19H-carborundum in P3m1, +1% biaxial strain in the (10-10) plane
functional: GGA-PBE
unit-cell parameter c: 48.66 Å
theoretical density: 3.104 g/cc
⟨dNN⟩: 1.901 Å
minimum first-shell coordination distance d_min of Si: 1.900 Å
longest Si bond length in the first coordination shell: 1.924 Å
strain component in the direction normal to (10-10): -0.319 %
lab value: unstrained SiC (phase not stated): density 3200 kg/m³ (filament); unstrained SiC (α, 19-layer, P3m1): a = 3.073, c = 47.75 Å

CuCdGaO3 in P3m1
functional: r²SCAN
theoretical density: 7.294 g/cc
⟨dNN⟩: 2.100 Å
lattice parameter a: 3.064 Å
unit-cell parameter c: 8.224 Å
average Ga-site bond length (6 nearest neighbors): 2.047 Å

Zr2CN in R-3m
functional: GGA-PBE
average volume per atom: 13 Å3/atom

K2TaVO6 in Amm2, -0.75% biaxial strain in the (001) plane
functional: GGA-PBEsol
strain energy: 1.380 meV per atom
direction-averaged in-plane stress σip (positive for tension): -2.435 GPa

AgGaSiO4 in I2_12_12_1, at 3 GPa
functional: LDA
average electron effective mass: 0.37 m0

Ag2TiWO6 in R3
functional: PET-OMAD-S (machine-learned potential)
Voigt–Reuss–Hill shear modulus: 31.22 GPa
Hill-averaged Young's modulus: 87.40 GPa
elastic tensor component C11: 218.8 GPa
elastic tensor component C12: 127.5 GPa
elastic tensor component C13: 103.1 GPa
elastic tensor component C33: 207.1 GPa

ZnIn2GeO6 in P-6m2
functional: GGA-PBE
remark: doubtful: it includes the strain energy of another functional's geometry
enthalpy of formation: -1.4 eV atom⁻¹

KLiBr3 in R-3c
functional: PET-OMat-S (machine-learned potential)
lowest zone-center optical phonon frequency (negative if imaginary): 27.08 1/cm

Sn2SSe in R-3m
functional: GGA-PBE
enthalpy of formation: -0.4 eV atom⁻¹

Ga5N2As3 in Imm2, at 6 GPa
functional: PET-MAD-S 1.6 (machine-learned potential)
average volume per atom: 17 Å3/atom

W2CuPt in Pmm2
functional: GGA-PBEsol
theoretical band gap Eg: 0.0 eV

trigonal Se in P3221, +1.6% biaxial strain in the (10-10) plane, other dimensions held
functional: PBE+D3(BJ)
remark: doubtful: the result may have an error that comes from the set-up or the analysis
⟨dNN⟩: 2.445 Å

CuAl in Pm-3m
functional: GGA-PBE
theoretical density: 5.607 g/cc
⟨dNN⟩: 2.592 Å
lattice parameter a: 2.993 Å
average Cu-site bond length (8 nearest neighbors): 2.592 Å
lab value: CuAl (body-centered orthorhombic): density 5.13 g/cm³

Zr2GeSiO8 in Cmm2
functional: mBJ
average electron effective mass: 2.37 m0

PtPd3SiGe3 in Pm, +2% biaxial strain in the (001) plane, other dimensions held
functional: MS2
density of states N(E) averaged over approximately EF ± 0.2 eV: 0.266 states/eV per atom

BiSb in P4/mmm
functional: r2SCAN+rVV10
density of states N(E) averaged over approximately EF ± 0.2 eV: 0.508 states/eV per atom
average band velocity magnitude at EF: 14.46 10⁵ m/s

h-boron nitride, +3% uniaxial strain along [0001], other dimensions held
functional: LDA
theoretical minimum direct band gap: 3.580 eV
lab value: BN (hexagonal (h-BN), P63/mmc): smallest direct gap 6.4 eV (film, 300 K, photocurrent spectroscopy)

Hg4SeTe3 in I-42m
functional: PET-MAD-S 1.6 (machine-learned potential)
Voigt–Reuss–Hill shear modulus: 11.84 GPa
Hill-averaged Young's modulus: 32.34 GPa
elastic tensor component C11: 47.78 GPa
elastic tensor component C12: 35.95 GPa
elastic tensor component C13: 36.31 GPa
elastic tensor component C33: 47.61 GPa

rutile-type tungsten(IV) oxide
functional: SCAN
density of states N(E) averaged over approximately EF ± 0.2 eV: 0.247 states/eV per atom

ordered Si2.5Ge0.5C2 in R3m
functional: rVV10
remark: doubtful
density of states N(E) averaged over approximately EF ± 0.2 eV: 0.190 states/eV per atom

Cu3Sn in P6_3/mmc, -2% biaxial strain in the (0001) plane
functional: LDA
density of states N(E) averaged over approximately EF ± 0.2 eV: 0.252 states/eV per atom
direction-averaged in-plane stress σip (positive for tension): -4.216 GPa

cubic zirconium(IV) oxide in Fm-3m
functional: LDA
average volume per atom: 11 Å3/atom
lab value: volume 11.34 Å³/atom (diffraction)

Y4AgHg2In in R-3m
functional: r2SCAN+D3(BJ)-ATM
theoretical band gap Eg: 0.0 eV

MgZn5O6 in R3
functional: SevenNet-0 (machine-learned potential)
bulk elastic modulus: 131 GPa